First-principles data

lead metaniobate (P3̄1m, No. 162) | r2SCAN | volume 14 Å³/atom [experiment: PbNb2O6 (R3m): volume 13.62 Å³/atom (diffraction)]